Simulation summary

SCAN gives rock-salt NaBr ((110) biaxial strain, ε∥ = -1.5%, ε⊥ = 0) a hole mass (harmonic mean over directions) of 1.093 m_e, an energy relative to the unstrained cell of 2.293 meV/atom and a mean in-plane stress, positive in tension of -0.909 GPa.

HSE06@PBE gives B₂PSb in R3m (under biaxial strain of +3% in the (0001) plane) a theoretical band gap of 1.14 eV.

PET-OMAD-S (machine-learned potential) predicts that Ca₂PI in R3̄m has a shear modulus (Hill average) of 21.21 GPa, a Young's modulus (Hill average) of 52.62 GPa, an elastic constant C11 of 70.61 GPa, an elastic constant C12 of 19.39 GPa, an elastic constant C13 of 19.15 GPa and an elastic constant C33 of 50.75 GPa.

PBEsol predicts that Al₂PAs in P4̄m2 (under biaxial strain of +2% in the (001) plane) has a strain normal to the (001) plane of -2.093 %.

PBEsol predicts that zinc-blende AlP in F-43m (+1.6% uniaxial strain along [001]) has a volume of 20.5 Å³/atom.

PBE gives Cu in Fm-3m (+0.8% biaxial strain in the (001) plane) a volume of 12.0 Å³/atom. In experiments on unstrained Cu (Fm-3m), the volume is 11.50 Å³/atom (diffraction).

RPBE gives rock-salt TiN in Fm3̄m (uniaxial strain ∥ [111]: +1%) a resistivity times mean free path, ρλ (in the basal plane) of 6.115 10⁻¹⁶ Ω m², a resistivity times mean free path, ρλ (along c) of 6.360 10⁻¹⁶ Ω m², an energy relative to the unstrained cell of 1.134 meV/atom and a uniaxial stress, positive in tension of 3.963 GPa.

PBEsol predicts that wurtzite CdS (3 GPa) (remark: doubtful) has a mean linear thermal expansion coefficient at 300 K of -0.056 10⁻⁶/K. Experiment gives CdS (wurtzite, P63mc) at ambient pressure a linear thermal expansion coefficient of 4 10⁻⁶/K.

RPBE predicts that PdTe₂ in P3̄m1 (under biaxial strain of -2.4% in the (0001) plane) has a volume of 25.4 Å³/atom. As measured, unstrained PdTe2 (P-3m1) has a volume of 23.90 Å³/atom (113 K, diffraction).

PBEsol gives ullmannite-type PdSbS (remark: without LO-TO splitting) a top optical phonon of 278 cm-1.

PET-OMAD-S (machine-learned potential) predicts that ReB2-type OsB₂ has a bulk modulus of 304 GPa. Experimentally, OsB2 (Pmmn) has a bulk modulus of 365 GPa.

LDA predicts that α-GeTe in R3m (under biaxial strain of -1% in the (0001) plane) has a theoretical band gap of 0.43 eV. Experimentally, unstrained GeTe (R3m) has an optical gap of 0.5 eV.

LDA predicts that Ca₄Se₃O in Pm3̄m has a bulk modulus of 64 GPa.

r2SCAN gives zuktamrurite (FeP₂) a mean electron mass of 1.29 m_e.

PBEsol gives AlGa₂SbAs₂ in I4̄m2 a bulk modulus of 63 GPa.

PBEsol gives KH in Fm3̄m a bulk modulus of 15 GPa. In experiments on KH (Fm-3m), the bulk modulus is 15.6 GPa (powder, high-pressure X-ray diffraction).

PBEsol gives Al in Fm3̄m (under biaxial strain of -1.5% in the (001) plane) (remark: doubtful: the k-mesh, or the interpolation on it, may be too coarse) a density of 2.812 g/cm³, a mean distance to the nearest neighbour of 2.796 Å, a shortest distance from Al to its first shell of neighbours of 2.796 Å, a longest distance from Al to its first shell of neighbours of 2.839 Å and a strain normal to the (001) plane of 1.512 %. In experiments on unstrained Al (cubic, Fm-3m), the density is 2.7 g/cm³ (293 K).

PBEsol predicts that rock-salt HfN in Fm-3m has a density of states within about 0.4 eV of the Fermi level of 0.301 states/eV per atom, a shear modulus (Hill average) of 169.9 GPa, a Young's modulus (Hill average) of 427.4 GPa, an elastic constant C11 of 648.1 GPa, an elastic constant C12 of 116.4 GPa and an elastic constant C44 of 125.0 GPa. As measured, it has a shear modulus of 202 GPa (cubic), a Young's modulus of 498 GPa (rock salt, orientation average from single-crystal elastic constants), a C11 of 679 GPa (295 K, neutron scattering), a C12 of 119 GPa (rock salt) and a C44 of 150 GPa (295 K, neutron scattering).

r2SCAN gives TaW2Nb in F-43m a theoretical band gap of 0.00 eV.

PBEsol predicts that CuAgIrRh in P3m1 has a bulk modulus of 215 GPa.

LDA gives YGaN2 in P3m1 a mean electron mass of 0.15 m_e.

GW (G₀W₀@PBEsol) predicts that argutite (GeO₂) (under biaxial strain of +0.5% in the (001) plane) has a theoretical band gap of 3.59 eV. As measured, unstrained GeO2 (rutile, P42/mnm) has a band gap of 4.68 eV.

PBEsol predicts that Cu₂TlSe₂ in I4/mmm has a volume of 20.2 Å³/atom.

GFN1-xTB (tight binding) predicts that Ge₃Si in P4̄m2 (under biaxial strain of +1.5% in the (001) plane) has an energy relative to the unstrained cell of 3.557 meV/atom and a mean in-plane stress, positive in tension of 1.577 GPa.